DFT results

Task: estimate the SevenNet-l3i5 (machine-learned potential) result for Cd3Zn3S2Se4 (Cm).
Answer: volume per atom 25.5 Å³/atom

Q: What does LAK give for TiGeSi (P4/mmm, No. 123)?
A: The volume per atom is 15.3 Å³/atom.

Task: estimate the r2SCAN+D3(BJ)-ATM+SOC result for ordered MoGe0.5Si1.5 (P4/nmm, No. 129).
Answer: volume per atom 13.6 Å³/atom

Task: estimate the LAK result for CsLiSeO4 (F-43m).
Answer: volume per atom 19.2 Å³/atom

Q: What does r²SCAN give for Pb2AgLiCl6 (R3, No. 146)?
A: The volume per atom is 26.5 Å³/atom.

Task: estimate the GGA-PBEsol result for ordered AuTe0.5S0.5 (Cmc21, No. 36) (remark: doubtful).
Answer: volume per atom 23.4 Å³/atom

Task: estimate the PET-OMAD-S (machine-learned potential) result for pyrite palladium diselenide (+0.75% equibiaxial strain in (001)).
Answer: volume per atom 19.5 Å³/atom
Experimentally, unstrained PdSe2 (Pbca) has a volume of 21.20 Å³/atom (diffraction).

Q: What does GGA-PBEsol give for AuScGe (F-43m, No. 216)?
A: The volume per atom is 19.8 Å³/atom.
In the lab, AuScGe (P63mc) shows a volume of 18.34 Å³/atom (diffraction).

Task: estimate the r²SCAN result for Pb5SnS2Te4 (Cm, No. 8).
Answer: volume per atom 32.3 Å³/atom

Q: What does GGA-PBEsol give for Y2ScInN4 (Cmmm) (at 4 GPa)?
A: The volume per atom is 12.9 Å³/atom.

Q: What does r²SCAN give for AuNbTi (P4/nmm, No. 129)?
A: The volume per atom is 17.2 Å³/atom.

Q: What does GGA-PBEsol give for PdBaGe3 (I4mm, No. 107) (at a pressure of 0.5 GPa)?
A: The volume per atom is 21.0 Å³/atom.

Task: estimate the r2SCAN+rVV10 result for SrPb2S3 (Immm, No. 71).
Answer: volume per atom 26.6 Å³/atom

Task: estimate the GGA-PBEsol result for yttrium orthovanadate (YVO4) (I41/amd, No. 141) (+0.5% [001] uniaxial strain).
Answer: volume per atom 13.2 Å³/atom
Measurements on unstrained YVO4 (I41/amd) find a volume of 13.28 Å³/atom (diffraction).

Q: What does MACE-MPA-0 (machine-learned potential) give for AgCoBa2N (P4/mmm, No. 123)?
A: The volume per atom is 24.9 Å³/atom.

Q: What does MS2 give for Ag2KCsO4 (C2, No. 5)?
A: The volume per atom is 22.9 Å³/atom.

Task: estimate the HSEsol+SOC result for In4N3P (P3m1).
Answer: volume per atom 17.2 Å³/atom

Task: estimate the HSE06+D3 result for Cu2TeCl6 (R-3, No. 148).
Answer: volume per atom 25.4 Å³/atom

Q: What does SevenNet-l3i5 (machine-learned potential) give for Al3NiIrRu (P4mm, No. 99)?
A: The volume per atom is 13.2 Å³/atom.

Q: What does r²SCAN give for Au2KRbSeS (Amm2, No. 38) (-1% equibiaxial strain in (001))?
A: The volume per atom is 30.0 Å³/atom.

Task: estimate the HSE06 result for FeMn2Ta3 (P4/mmm, No. 123) (remark: doubtful: the cell isn't fully relaxed).
Answer: volume per atom 14.3 Å³/atom

Q: What does HISS give for SrRu2O6 (P-31m)?
A: The volume per atom is 13.3 Å³/atom.

Task: estimate the HSE06 result for PbSn3Ge8 (Cm, No. 8).
Answer: volume per atom 27.1 Å³/atom

Task: estimate the GGA-PBEsol result for Cu4Zn5 (I4/mmm, No. 139) (at a pressure of 8 GPa).
Answer: volume per atom 11.8 Å³/atom

Q: What does GGA-PBEsol give for Rh10RuFe (C2/m, No. 12) (remark: not the ground state)?
A: The volume per atom is 13.4 Å³/atom.

Q: What does GFN1-xTB (tight binding) give for InAl2P3 (P6322, No. 182) (-2.4% equibiaxial strain in (10-10))?
A: The volume per atom is 18.4 Å³/atom.

Q: What does HSE06 give for Zn3HgSe2Te2 (Cm, No. 8)?
A: The volume per atom is 27.6 Å³/atom.

Task: estimate the r2SCAN+D3(BJ) result for Cu2SiO3 (Cmc21, No. 36).
Answer: volume per atom 12.4 Å³/atom

Task: estimate the LDA result for CsScS2 (P63/mmc) (-4.5% uniaxial strain along [1-100]).
Answer: volume per atom 23.5 Å³/atom

Q: What does PET-MAD-S 1.6 (machine-learned potential) give for AuCs2I (R3m, No. 160)?
A: The volume per atom is 52.1 Å³/atom.

Q: What does PET-OMat-S (machine-learned potential) give for Cd2HgSe3 (P-4m2)?
A: The volume per atom is 30.2 Å³/atom.

Q: What does r²SCAN give for BiInO4 (Cmcm, No. 63)?
A: The volume per atom is 15.2 Å³/atom.